Simulation summary

hybrid DFT (HSE06) run on NiTiAl2 (P3m1) finished: volume = 14.6 Å³/atom
hybrid DFT (HSE06) run on HfTaV (Imma) finished: volume = 18.1 Å³/atom
PET-MAD-S 1.6 (machine-learned potential) run on HfTiGe2O8 (I-4) finished: volume = 9.9 Å³/atom
DFT (PBEsol) run on zinc-blende gallium nitride (F-43m), +1.2% biaxial strain in the (110) plane finished: volume = 11.6 Å³/atom [lab value: unstrained GaN (P63mc): volume = 11.52 Å³/atom (diffraction)]
MACE-MPA-0 (machine-learned potential) run on TaNiSi (P-62m) finished: volume = 13.5 Å³/atom
MS-PBEl run on Cs2SiP2 (Ibam) finished: volume = 35.7 Å³/atom [lab value: volume = 32.66 Å³/atom (diffraction)]
DFT (PBEsol) run on Cs2PbBr4 (C2/m), -2% biaxial strain in the (010) plane finished: volume = 37.7 Å³/atom
SevenNet-0 (machine-learned potential) run on gold (Fm-3m), -1.5% biaxial strain in the (111) plane finished: volume = 18.1 Å³/atom [lab value: unstrained Au (Fm-3m): volume = 16.88 Å³/atom (293 K, diffraction)]
SCAN+rVV10 run on yttrium hafnate pyrochlore finished: volume = 12.8 Å³/atom
HISS run on BaGa (R-3m), -3% uniaxial strain along [11-20] finished: volume = 38.6 Å³/atom
PBE0 run on Cs2LiSbBr6 (Fm-3m) finished: volume = 34.6 Å³/atom
hybrid DFT (HSE06) run on Fe2Al3Ga (C2), +0.5% biaxial strain in the (001) plane finished: volume = 12.5 Å³/atom
MACE-MPA-0 (machine-learned potential) run on B19 MoIr (Pmma), -1% biaxial strain in the (001) plane finished: volume = 14.7 Å³/atom [lab value: unstrained MoIr (Pmma): volume = 14.64 Å³/atom (diffraction)]
SOGGA11 run on SnGeSeTe (P4mm), at 4.5 GPa finished: volume = 24.0 Å³/atom
SOGGA11 run on TaRh2B4 (Immm) finished: volume = 9.7 Å³/atom
optB88-vdW run on InSi5 (P4/mmm) finished: volume = 18.1 Å³/atom
PET-OMAD-S (machine-learned potential) run on KGaSe2 (C2/c), +0.8% biaxial strain in the (001) plane finished: volume = 29.4 Å³/atom
DFT (r2SCAN) run on AlInN2 (Pmc21) finished: volume = 12.8 Å³/atom
hybrid DFT (HSE06) run on InGa5BAs7 (R3m), +1.5% uniaxial strain along [0001] finished: volume = 22.6 Å³/atom
PET-OMAD-S (machine-learned potential) run on Cs4TlI4Cl (I4), +0.8% uniaxial strain along [100] finished: volume = 50.5 Å³/atom
DFT (PBEsol) run on CdZn2In2O6 (R3m) finished: volume = 13.4 Å³/atom
DFT (r2SCAN) run on Zr2CS MAX phase (P63/mmc) finished: volume = 15.5 Å³/atom [lab value: volume = 15.12 Å³/atom (diffraction)]
hybrid DFT (HSE06) run on Sc2NbGaC (P4/mmm) finished: volume = 16.7 Å³/atom
SG4 run on VIrCo (P63/mmc), +1.5% biaxial strain in the (0001) plane finished: volume = 12.4 Å³/atom
DFT (r2SCAN) run on Ag2SbAlSe4 (I-4) finished: volume = 27.8 Å³/atom
r2SCAN+SOC run on Cd2Cu (P4/mmm) finished: volume = 17.5 Å³/atom
PET-OMat-S (machine-learned potential) run on MoPt2Cu (P4/mmm) finished: volume = 14.6 Å³/atom
r2SCAN+D3(BJ)-ATM run on LaSc2Ga3 (P4/mmm), +1.6% biaxial strain in the (001) plane finished: volume = 21.2 Å³/atom
hybrid DFT (HSE06) run on CuAgCdSnSSe3 (P1) finished: volume = 25.6 Å³/atom
WC run on InBiO4 (Cmcm) finished: volume = 15.4 Å³/atom
DFT (PBEsol) run on Ti3TaGe2 (P-3m1) finished: volume = 15.5 Å³/atom
WC run on SrCdO2 (P3121) finished: volume = 17.8 Å³/atom